- MgLiCsO2 (#12): r²SCAN (remark: doubtful) hole mass (harmonic mean over directions) 3.334 m_e
- CuCeGe (#194), -0.8% equibiaxial strain in (0001): AM05 volume 19.5 Å³/atom; vs experiment: unstrained CuCeGe (P63/mmc): volume 21.15 Å³/atom (diffraction)
- CdZn5Te6 (P3m1): DD-PBE0 calculated band gap 1.75 eV
- HfBi2CdO6 (#146): SevenNet-0 (machine-learned potential) volume 15.1 Å³/atom
- InPd3 (#221): GGA-PBEsol lowest optical phonon at the zone centre (negative if imaginary) 125.3 cm⁻¹
- ordered Cs0.5Rb1.5Te (#115): WC bulk modulus 12 GPa
- Y4CS2 (#65): optB88-vdW density of states within about 0.2 eV of the Fermi level 0.543 states/eV per atom
- PbSi4C4Sn (#156): GGA-PBEsol (remark: without LO-TO splitting) top optical phonon 859 cm-1
- Al3Fe2Mn (#123): rev-vdW-DF2 (remark: without LO-TO splitting) top optical phonon 346 cm-1
- PdTi2Si2 (#127): HSE density of states within about 0.2 eV of the Fermi level 0.330 states/eV per atom
- AuPtScMg (#216): LDA (remark: without LO-TO splitting) top optical phonon 278 cm-1
- CuAuRb2Se2 (#12), uniaxial strain ε = +1% along [100]: PET-MAD-S 1.6 (machine-learned potential) volume 34.5 Å³/atom
- ZrIn3 (I4/mmm), +2.4% biaxial strain in the (001) plane: HSE lowest optical phonon at the zone centre (negative if imaginary) 74.17 cm⁻¹
- CdAg2GeSe2S2 (#1): GGA-PBEsol shear modulus (Hill average) 15.60 GPa, Young's modulus (Hill average) 42.75 GPa, Poisson's ratio (Hill average) 0.370, longitudinal speed of sound in a polycrystal 3.738 km/s, transverse speed of sound in a polycrystal 1.698 km/s
- CuIr2Ba (#160): MVS density of states within about 0.2 eV of the Fermi level 0.931 states/eV per atom, mean Fermi velocity 2.475 10⁵ m/s
- Sn2AlLiO6 (#146): RPA@r2SCAN energy of formation -2.34 eV/atom